BaPbZr2O6 in Pmm2, ε_biax = +3% in the (100) plane, all other strains zero by HSE06 => computed bandgap energy 4.81 eV
Ge3S2Se in I4/mmm by HSE06@PBE (remark: doubtful: the step to a band edge, which was taken from another method's bands, may not hold here) => computed bandgap energy 0.00 eV
lautite (CuAsS), under biaxial strain of +0.5% in the (010) plane by PET-OMAD-S (machine-learned potential) => mean atomic volume 19.0 Å³ per atom; vs expt.: unstrained CuAsS (Pnma): volume 19.37 Å³/atom (diffraction)
Ge2Sb2Te5 in Cm, +1.2% biaxial strain in the (100) plane by r²SCAN => maximum distance from Te to its first-shell neighbors 3.450 Å, (100) out-of-plane strain -0.575 %
Ba4Co6WO16 in I-4m2 by PBE+U => mean atomic volume 17.9 Å³ per atom
Zn7S5Se2 in R3m by PBEsol => hole effective mass (harmonic mean over directions) 0.385 m_e
SrTiO3 in P4mm by PBEsol+U (remark: doubtful) => Debye temperature from elastic wave velocities 692.8 K; vs expt.: SrTiO3 (Pm-3m): Debye temperature 433 K (oxygen-deficient, n-type)
LiYAgP2 in Pmmm by PBEsol => density of states within about 0.2 eV of the Fermi energy 0.390 states/eV per atom
Zr2TiC3 in P-3m1 by PBEsol => density of states within about 0.2 eV of the Fermi energy 0.155 states/eV per atom
Cd3ZnSe4 in P3m1, -2.25% biaxial strain in the (0001) plane by PBE => mean atomic volume 27.2 Å³ per atom
WZrSe4 in P-6m2 by GFN1-xTB (tight binding) => minimum optical phonon frequency ω_min at the Γ point (imaginary modes negative) 16.67 cm^-1
B1 HfN by PBE => density of states within about 0.4 eV of the Fermi energy 0.281 states/eV per atom
KLaSn2O6 in P4/mmm by SevenNet-l3i5 (machine-learned potential) => minimum optical phonon frequency ω_min at the Γ point (imaginary modes negative) 38.64 cm^-1
CoNiTe2 in P-3m1, ε = +2% along [0001], all other strain components zero by LDA => density of states within about 0.2 eV of the Fermi energy 0.832 states/eV per atom, avg. Fermi velocity vF 3.217 10⁵ m/s
ordered Sn0.5Ge0.5Bi2Te4, 2D sheet, under an in-plane biaxial strain of +2.4% by r²SCAN => energy difference ΔE with respect to the unstrained lattice 8.164 meV atom⁻¹, mean normal membrane stress (tension positive) 2.274 N/m
CrTiSiN in R3m by PBEsol => magnetization M 0.17 μB/atom